Simulation summary

| formula | space group | system | experimental value | functional | remark | total magnetic moment per atom [μB per atom] |
|---|---|---|---|---|---|---|
| tetragonal Br4LiV | #109 | - | - | PBE | - | 0.33 |
| rhombohedral ordered GdSe0.5S0.5 | #166 | - | - | PBEsol | - | 0.00 |
| tetragonal NdPd2Si2 | #139 | under biaxial strain of +2.4% in the (001) plane | - | PBEsol | doubtful: the run may have ended in a false, metastable or unconverged electronic or spin state | 0.68 |
| magnetite (Fe3O4) | #227 | - | net moment 0.581 μB/atom (on a bulk sample) | LDA | not the ground state | 1.88 |
| rhombohedral MnSe | #166 | pressurized to 4 GPa | - | HSE06 | - | 0.00 |
| cubic GaNi2Ru | #225 | - | - | vdW-DF | - | 0.37 |
| L12 FeNi3 | - | under biaxial strain of +2% in the (001) plane | unstrained FeNi3 (Pm-3m): saturation moment per atom 1.183 μB (magnetic induction) | LDA | - | 1.16 |
| SnReSe4 | P3m1 | - | - | PBE | - | 0.15 |